DFT results

Compound & Space group & Case & Functional & Volume [Å³ per atom] & observed \\
\hline
Hg5STe4 & #160 & - & DFT-LDA & 32.0 & - \\
copper cadmium zinc oxide (CuCd2Zn3O6) & #156 & - & DFT (PBE) & 13.7 & - \\
magnesium mercury iodide (MgHgI4) & #115 & -1.5% biaxial strain in the (001) plane & CHGNet 0.3.0+D3(BJ) (machine-learned potential) & 38.8 & - \\
ZrSiO4 & #65 & - & PET-OMAD-S (machine-learned potential) & 10.3 & ZrSiO4 (I41/amd): volume = 10.97 Å³/atom (diffraction) \\
indium gallium aluminum nitride (In2GaAlN4) & #8 & - & DFT (PBEsol) & 13.0 & - \\
potassium lanthanum tin oxide (KLaSn2O6) & #123 & at 2.5 GPa & DFT (PBE) & 13.6 & - \\
Ge4WSiO8 & P2/m & - & PET-MAD-S 1.6 (machine-learned potential) & 13.2 & - \\
cubic BAs & #216 & - & DFT (r2SCAN) & 13.7 & volume = 13.63 Å³/atom (diffraction) \\
nickel zirconium fluoride (NiZrF6) & #225 & - & r2SCAN+rVV10 & 15.9 & - \\
NaAg4Bi2 intermetallic & #166 & - & MACE-MPA-0 (machine-learned potential) & 24.0 & - \\
scandium gallium nitride (ScGaN2) & #123 & - & PW91 & 10.8 & - \\
CdCl2-type NiCl2 & #166 & +1% biaxial strain in the (0001) plane & DFT-LDA & 18.0 & unstrained NiCl2 (R-3m): volume = 20.31 Å³/atom (diffraction) \\
Y2Mn2S7 & Fd-3m & no spin & PBE+U & 19.3 & - \\
mercury zinc telluride (HgZnTe2) & #156 & - & SevenNet-l3i5 (machine-learned potential) & 33.2 & - \\
hexagonal close-packed Zn & - & - & r2SCAN+rVV10 & 14.2 & volume = 15.21 Å³/atom (diffraction) \\
hafnium zirconium titanium nitride (Hf2ZrTi2N5) & #44 & +3% biaxial strain in the (001) plane & DFT (PBEsol) & 11.1 & - \\
AlGe2TaO6 & #123 & - & MACE-MPA-0 (machine-learned potential) & 12.0 & - \\
Ga5As2Sb3 & #160 & -1.5% uniaxial strain along [0001] & PET-OMAD-S (machine-learned potential) & 25.9 & - \\
RuSe2 & P63/mmc & - & r2SCAN+D3(BJ)-ATM & 20.5 & RuSe2 (Pa-3): volume = 17.41 Å³/atom (diffraction) \\
PtCu3Al4 intermetallic & #123 & - & DFT (PBEsol) & 13.4 & - \\
mercury indium sulfide (Hg3In2S6) & #156 & +3% uniaxial strain along [11-20] & vdW-DF2 & 28.6 & - \\
Sn4Hg2Se3Te3 & #10 & at 4 GPa & DFT (r2SCAN) & 26.8 & - \\
titanium zirconium oxide (TiZr3O8) & #139 & - & SevenNet-l3i5 (machine-learned potential) & 10.9 & - \\
In2GaAl3N6 & Cm & -3.6% biaxial strain in the (001) plane & MACE-MPA-0 (machine-learned potential) & 11.8 & - \\